formula  space group  system  lab value  functional  calculated band-gap energy [eV]
LiLa2ZnIn2  P-6m2  -  -  WC  0.00
h-BN  P6$_3$/mmc, No. 194  uniaxially strained by +3% along [0001]  unstrained BN (hexagonal (hBN), P63/mmc): optical gap 5.9 eV (electron energy loss spectroscopy)  DFT (LDA)  3.55
MgZn5S6  Cm  +1% uniaxial strain along [001]  -  GLLB-SC  3.73
Cd$_5$Se$_4$Te  Imm2, No. 44  -  CdSe0.8Te0.2 (alloy, P63mc): band gap 1.56 eV (film, optical absorption)  DFT-PBEsol  0.29
Hf4Se3S5  -  sheet, -1.2% biaxial strain in its plane  -  RPBE  0.58
InSc$_3$O$_6$  Pm, No. 6  at p = 8 GPa  -  GW (G₀W₀@PBEsol)  4.36
HfGeSi2O8  I-4m2  -  -  DFT-HSE06  3.25
CsSrF$_3$  Pm$\bar{3}$m, No. 221  -  -  r2SCAN0  9.67